With WC, we obtain for AuAlS2 (P42/m) (remark: doubtful: it relaxed to a cell whose proportions differ from the given one's by over 8%) a volume of 24 Å³/atom. With HSE06, we obtain for Ga2Al2NP3 (Cm) a volume of 18 Å³/atom. Calculations on KBiSTe (R3m) (R3m atomic arrangement with 33% mixed pairs) with r²SCAN yield a volume of 32 Å³/atom. With HSE12s+SOC, we obtain for Bi3Sb2Se (Immm) a volume of 31 Å³/atom. With SevenNet-l3i5 (machine-learned potential), we obtain for MnCo3Te2Se2 (Cmm2) a volume of 19 Å³/atom. Calculations on Rb2Al2BiAsH2 (Pm) with PBEsol yield a volume of 25 Å³/atom. With PET-OMAD-S+D3(BJ) (machine-learned potential), we obtain for NbSCl2 (C2) a volume of 21 Å³/atom. With PBEsol, we obtain for Cd3Zn4SSe6 (Cm) a volume of 24 Å³/atom. Calculations on NbRu4Al3 (I41/amd) with PET-MAD-S 1.6 (machine-learned potential) yield a volume of 14 Å³/atom. Calculations on Eu2BiSb2 (Immm) (at 1 GPa) with MACE-MPA-0 (machine-learned potential) yield a volume of 31 Å³/atom. With r²SCAN, we obtain for Mg2VO3 (Immm) (under uniaxial strain of +2% in the [010] direction) a volume of 10 Å³/atom. As measured, unstrained Sr2Nb2O7 (Cmc21) has a volume of 13.58 Å³/atom (diffraction). With r²SCAN, we obtain for layered perovskite strontium pyroniobate (Cmc21) (under uniaxial strain of -1% in the [100] direction) a volume of 14 Å³/atom.